crystal & symmetry & system & functional & remark & result & experiment \\
\hline
Rb$_4$HI$_2$Cl & #65 & - & DFT-PBEsol & - & relative permittivity ε$_r$ (electronic contribution, averaged over directions) 2.675; zero-frequency electronic refractive index (directional average) 1.636 & - \\
ordered KSnSe$_{2.5}$S$_{0.5}$ & #1 & - & DFT-r2SCAN & - & relative permittivity ε$_r$ (electronic contribution, averaged over directions) 5.621; zero-frequency electronic refractive index (directional average) 2.371 & - \\
Ag$_3$AlGa$_2$O$_6$ & #12 & under uniaxial strain of +1% in the [001] direction & DFT-PBEsol & doubtful & relative permittivity ε$_r$ (electronic contribution, averaged over directions) 6.234; zero-frequency electronic refractive index (directional average) 2.497 & - \\
MgSiAs$_2$ & #33 & - & DFT-r2SCAN & - & relative permittivity ε$_r$ (electronic contribution, averaged over directions) 8.591; zero-frequency electronic refractive index (directional average) 2.931 & - \\
CaHgZnS$_3$ & #156 & - & DFT-PBEsol & doubtful & relative permittivity ε$_r$ (electronic contribution, averaged over directions) 6.771; zero-frequency electronic refractive index (directional average) 2.602 & - \\
CsRbGeBr$_4$ & #107 & -2% (110) biaxial strain & DFT-PBEsol & doubtful & relative permittivity ε$_r$ (electronic contribution, averaged over directions) 5.473; zero-frequency electronic refractive index (directional average) 2.339 & - \\
Rb2HfIBr5 & I4mm & +2.25% shear strain between [110] and [001] & DFT-PBEsol & - & relative permittivity ε$_r$ (electronic contribution, averaged over directions) 3.669; zero-frequency electronic refractive index (directional average) 1.915 & - \\
Rb$_2$NbSeCl$_5$ & #107 & - & DFT-r2SCAN & - & relative permittivity ε$_r$ (electronic contribution, averaged over directions) 3.359; zero-frequency electronic refractive index (directional average) 1.833 & - \\
CaGaAlSe4 & Cmcm & - & DFT-PBEsol & doubtful & relative permittivity ε$_r$ (electronic contribution, averaged over directions) 6.247; zero-frequency electronic refractive index (directional average) 2.499 & - \\
Ag$_2$GaBSe$_4$ & #82 & - & DFT-PBEsol & doubtful & relative permittivity ε$_r$ (electronic contribution, averaged over directions) 9.774; zero-frequency electronic refractive index (directional average) 3.126 & - \\
Li$_2$LaBiS$_4$ & #10 & - & DFT-PBEsol & - & relative permittivity ε$_r$ (electronic contribution, averaged over directions) 7.819; zero-frequency electronic refractive index (directional average) 2.796 & - \\
Na$_2$HgSnSe$_2$S$_2$ & #5 & - & DFT-r2SCAN & - & relative permittivity ε$_r$ (electronic contribution, averaged over directions) 4.985; zero-frequency electronic refractive index (directional average) 2.233 & - \\
GaTaO4 & C2/m & - & DFT-PBEsol & - & relative permittivity ε$_r$ (electronic contribution, averaged over directions) 4.276; zero-frequency electronic refractive index (directional average) 2.068 & - \\
Li$_2$SrSnTe$_3$Se & #8 & - & DFT-r2SCAN & doubtful & relative permittivity ε$_r$ (electronic contribution, averaged over directions) 6.388; zero-frequency electronic refractive index (directional average) 2.527 & - \\
AgAlTe$_2$ & #115 & - & DFT-PBEsol & doubtful & relative permittivity ε$_r$ (electronic contribution, averaged over directions) 9.350; average κ$_L$ at 300 K 3.198 W/(m·K); basal-plane (⊥ c) lattice thermal conductivity at T = 300 K 3.475 W/(m·K); κ$_L$,c(300 K) 2.644 W/(m·K); directionally averaged lattice thermal conductivity at 300 K without isotope scattering 3.227 W/(m·K); zero-frequency electronic refractive index (directional average) 3.058 & - \\
CuNbO$_3$ & #12 & +3% (100) biaxial strain & DFT-r2SCAN & doubtful & relative permittivity ε$_r$ (electronic contribution, averaged over directions) 5.620; zero-frequency electronic refractive index (directional average) 2.371 & - \\
ordered KTa$_{0.75}$Nb$_{0.25}$O$_3$ & #229 & - & DFT-PBEsol & - & relative permittivity ε$_r$ (electronic contribution, averaged over directions) 5.690; zero-frequency electronic refractive index (directional average) 2.385; birefringence Δn (n$_e$ − n$_o$) 0.000 & KTa0.75Nb0.25O3 (alloy, Pm-3m): refractive index = 2.1735 (at 1539 nm) \\
Rb$_2$NaRhI$_4$Br$_2$ & #12 & under an applied pressure of 1 GPa & DFT-r2SCAN & - & relative permittivity ε$_r$ (electronic contribution, averaged over directions) 4.134; zero-frequency electronic refractive index (directional average) 2.033 & - \\
Ac$_4$AsPH$_4$Br$_2$ & #12 & - & DFT-PBEsol & doubtful & relative permittivity ε$_r$ (electronic contribution, averaged over directions) 8.024; zero-frequency electronic refractive index (directional average) 2.833 & - \\
Li$_2$ZnBr$_2$Cl$_2$ & #35 & - & DFT-r2SCAN & - & relative permittivity ε$_r$ (electronic contribution, averaged over directions) 2.764; zero-frequency electronic refractive index (directional average) 1.662 & - \\
Cs$_2$Te & #62 & - & DFT-r2SCAN & - & relative permittivity ε$_r$ (electronic contribution, averaged over directions) 3.792; zero-frequency electronic refractive index (directional average) 1.947 & - \\
Sc$_5$GaN$_6$ & #8 & - & r2SCAN+D3(BJ)-ATM & - & relative permittivity ε$_r$ (electronic contribution, averaged over directions) 6.062; zero-frequency electronic refractive index (directional average) 2.462 & - \\
RbNa$_2$CuS$_2$ & #139 & - & DFT-r2SCAN & - & relative permittivity ε$_r$ (electronic contribution, averaged over directions) 3.372; zero-frequency electronic refractive index (directional average) 1.836; birefringence Δn (n$_e$ − n$_o$) 0.180 & - \\
Zn4InGaO7 & P63/mmc & -3.6% biaxial strain in the (11-20) plane & r2SCAN+D3(BJ) & - & relative permittivity ε$_r$ (electronic contribution, averaged over directions) 4.114; zero-frequency electronic refractive index (directional average) 2.028 & - \\
ordered In$_{0.75}$Al$_{0.25}$P$_{0.75}$As$_{0.25}$ & #38 & +2.4% (010) biaxial strain & r2SCAN+D3(BJ)-ATM & doubtful & relative permittivity ε$_r$ (electronic contribution, averaged over directions) 9.604; zero-frequency electronic refractive index (directional average) 3.099 & - \\
CsY2TlS4 & P-6m2 & - & HLE16 & - & relative permittivity ε$_r$ (electronic contribution, averaged over directions) 4.717; zero-frequency electronic refractive index (directional average) 2.172; birefringence Δn (n$_e$ − n$_o$) -0.091 & - \\
Ba3SiO5 & P-43m & - & DFT-r2SCAN & - & relative permittivity ε$_r$ (electronic contribution, averaged over directions) 3.312; zero-frequency electronic refractive index (directional average) 1.820; birefringence Δn (n$_e$ − n$_o$) 0.000 & - \\
Zn$_3$InAlSe$_6$ & #146 & - & DFT-r2SCAN & - & relative permittivity ε$_r$ (electronic contribution, averaged over directions) 6.188; zero-frequency electronic refractive index (directional average) 2.487 & - \\
ZnBeSe$_2$ & #122 & - & DFT (LDA) & - & relative permittivity ε$_r$ (electronic contribution, averaged over directions) 6.757; zero-frequency electronic refractive index (directional average) 2.599; birefringence Δn (n$_e$ − n$_o$) -0.036 & - \\
Pb$_2$CdS$_3$ & #71 & - & DFT-PBEsol & doubtful & relative permittivity ε$_r$ (electronic contribution, averaged over directions) 14.45; zero-frequency electronic refractive index (directional average) 3.801 & - \\
SiO$_2$ & #122 & - & GAM & - & relative permittivity ε$_r$ (electronic contribution, averaged over directions) 2.191; zero-frequency electronic refractive index (directional average) 1.480; birefringence Δn (n$_e$ − n$_o$) 0.003 & SiO2 (phase not stated): size of the birefringence = 0.009; SiO2 (quartz, P3121): refractive index = 1.553 (at 589.3 nm, 293 K); SiO2 (α-quartz, P3121): electronic permittivity = 2.4 \\
AlSiP & #8 & - & r2SCAN+D3(BJ) & - & relative permittivity ε$_r$ (electronic contribution, averaged over directions) 9.036; zero-frequency electronic refractive index (directional average) 3.006 & - \\